First-principles data

| Crystal | Space group | System | Functional | Computed min. direct gap [eV] | experimental value |
|---|---|---|---|---|---|
| InAlO3 | R32 | +2.25% uniaxial strain along [1-100] | HSE06@PBE | 4.347 | - |
| GeSiO4 | Cmmm | +1% biaxial strain in the (100) plane | HSE06@PBE | 4.333 | - |
| ZrSn2N4 | Pm | - | r2SCAN+D3(BJ)-ATM | 1.069 | - |
| Ga2AlN3 | Imm2 | - | HSE06@PBE | 3.556 | Ga2AlN3 (alloy, P63mc): band gap = 4.09 eV (film, photoluminescence peak) |